Calculated properties

* Cd4 Hf1 O8 Sn1 (P2/m, no. 10), +1% isotropic strain within the (010) plane: PBE0@PBE calculated minimum vertical band gap 2.812 eV
* germanium monosulfide, 2D form, ε_biax = +1% in plane: DFT-PBE (remark: doubtful: it relaxed to a cell whose proportions differ from the given one's by over 8%) calculated minimum vertical band gap 1.985 eV
* CdSn5O6 (P4mm), on the lattice of MgSn5O6: HSE06@PBE calculated minimum vertical band gap 1.594 eV
* Ruddlesden-Popper strontium orthotitanate (I4/mmm, no. 139), under an applied pressure of 10 GPa: DFT-HSE06 calculated minimum vertical band gap 3.667 eV
* ordered W0.75Mo0.25S1.75Se0.25 (P3m1, no. 156), -1% isotropic strain within the (0001) plane: GFN1-xTB (tight binding) calculated minimum vertical band gap 0.735 eV
* R-niobium(V) oxide, +2% isotropic strain within the (001) plane: DFT (LDA) calculated minimum vertical band gap 2.368 eV; vs experiment: unstrained Nb2O5 (orthorhombic, Pbam): band gap = 3.5 eV
* RuSe2 (Pa-3): DFT-PBE calculated minimum vertical band gap 0.610 eV
* lithium antimonate (R-3, no. 148): HSE06@PBE calculated minimum vertical band gap 5.069 eV
* ordered Ba0.5Sr0.5TiO3 (Cmmm, no. 65), constrained to the BaSrHf2O6 lattice: DFT-HSE06 calculated minimum vertical band gap 2.861 eV; vs experiment: Ba0.5Sr0.5TiO3 (alloy, Pm-3m): smallest direct gap = 3.96 eV (film, optical transmittance)
* Nb1 O5 Ta1 (Pmn2_1, no. 31), +1.5% isotropic strain within the (010) plane: HSE06@PBE calculated minimum vertical band gap 4.510 eV
* ordered In0.25Ga0.75Se0.75S0.25 (P3m1, no. 156), +2% isotropic strain within the (0001) plane: vdW-DF-cx calculated minimum vertical band gap 0.205 eV
* bismuth tellurochloride (P6_3mc, no. 186): HSE06@PBE calculated minimum vertical band gap 1.716 eV; vs experiment: band gap = 0.7 eV (polar hexagonal layered, optical spectroscopy)